According to optB86b-vdW, the HfMoGe (001) surface in Pnma, no. 62 (12.4 Å thick layer) has a near-Fermi-level density of states (DOS, window half-width ≈ 0.2 eV) of 0.533 states/eV per atom.
According to PET-OMat-S (machine-learned potential), the Pb2SeTe (101) surface in P4/nmm, no. 129 (8.4 Å thick layer) has a surface energy of 0.24 J m⁻².
According to r²SCAN, the Ti2TaNb3 (010) surface in P-1, no. 2 (16.0 Å thick layer) has a near-Fermi-level density of states (DOS, window half-width ≈ 0.2 eV) of 1.343 states/eV per atom.
According to LDA, HfIrGe in Pnma, no. 62 has a calculated band gap of 0.00 eV. In experiments on it, the band gap is 0 eV (a metal, no gap).
At the r²SCAN level, the SrPbSe2 (110) surface in P4/mmm, no. 123 (12.3 Å thick layer) (remark: doubtful) shows a surface energy of 0.23 J m⁻².
At the GGA-PBEsol level, a (100)-oriented slab of Au5Cu (thickness of about 10 Å, with substitution of the outermost Au by Zn) (remark: doubtful) shows a near-Fermi-level density of states (DOS, window half-width ≈ 0.2 eV) of 0.337 states/eV per atom.
At the GGA-PBEsol level, Ga substituting for In in Ca2OsInO6 in P21/c (1 in 4) (remark: not the ground state) shows a total spin moment per cell of 12 μB and a highest spin magnetic moment among all atomic sites of 1.499 μB.
According to r²SCAN, the point defect V_Ir[0] (site 2 of 3) in TaIr5 in Cmmm, no. 65 (36 atoms/cell) has a near-Fermi-level density of states (DOS, window half-width ≈ 0.4 eV) of 0.677 states/eV per atom.
According to MACE-MPA-0 (machine-learned potential), CaAu4Al8 in I4/mmm, no. 139 has an enthalpy of formation of -0.31 eV atom⁻¹.
At the PBEsol+D3(BJ) level, wurtzite cadmium telluride shows a calculated maximum bandgap in the neighbourhood of the Fermi energy of 0.591 eV and a calculated gap between the highest occupied and lowest unoccupied levels of 0.591 eV. When CdTe (P63mc) is measured, the band gap is 1.47 eV (film, UV-Vis absorption).
At the MS1 level, a sheet of Ta2W2S7Se in Cm (2 layers) (remark: doubtful) shows an electron affinity of 5.73 eV.
According to r2SCAN+D3(BJ), an isolated sheet of Ga4Se3S in Cm, no. 8 (number of layers: 1) has a cleavage energy of 0.26 J m⁻².
At the GGA-PBEsol level, the Nb3W2Mo2 (10-11) surface in R-3m, no. 166 (3.8 Å thick layer) shows a near-Fermi-level density of states (DOS, window half-width ≈ 0.2 eV) of 1.303 states/eV per atom.
At the MS-PBEl level, La2CuSn6 in Amm2, no. 38 (remark: doubtful) shows a near-Fermi-level density of states (DOS, window half-width ≈ 0.2 eV) of 0.218 states/eV per atom.
According to SCAN, BaMg5Ga2 in Immm, no. 71 has a near-Fermi-level density of states (DOS, window half-width ≈ 0.4 eV) of 0.387 states/eV per atom.
At the r²SCAN level, V2O3 (vanadium trioxide) in C2/m, no. 12 shows an average distance from V to its 4 nearest neighbors of 1.965 angstrom.
According to MVS, Mo3PtSe2S2Te4 in Cm, no. 8 has a near-Fermi-level density of states (DOS, window half-width ≈ 0.4 eV) of 0.294 states/eV per atom.
According to r2SCAN+rVV10, an isolated sheet of Ti2ZrMoSe8 in C2/m, no. 12 (layer count 2) has a net spin moment of 0.18 Bohr magnetons per atom.
According to r2SCAN+rVV10, Sr2Sc2Ag2Te3Se3 in Amm2, no. 38 has an orientationally averaged effective hole mass (harmonic average) of 0.359 mₑ.
According to HISS, the point defect Sb_Pt[0] (site 1 of 3) in Ba2Pt4Ga3Sb in C222, no. 21 (30 atoms/cell) has a near-Fermi-level density of states (DOS, window half-width ≈ 0.4 eV) of 0.309 states/eV per atom.
According to rVV10, the ZrCoZn (10-10) surface in P-62m, no. 189 (5.9 Å thick layer) has an electron work function of 4.00 eV.
At the LDA level, In3GaTeSe3 in Pm (remark: doubtful: the gap is so narrow that the bands may be inverted) shows an orientationally averaged effective hole mass (harmonic average) of 0.096 mₑ.
At the HSE level, the point defect Hg_Te[0] in Hg4S2SeTe in Pmm2, no. 25 (32 atoms/cell) shows a calculated maximum bandgap in the neighbourhood of the Fermi energy of 0.616 eV and a calculated gap between the highest occupied and lowest unoccupied levels of 0.616 eV.
According to GGA-PBEsol, the point defect V_Zr[0] in MgZrPdCu in F-43m, no. 216 (supercell size: 32 atoms, reference: pure elements) has a defect formation enthalpy ΔHf of 2.79 eV.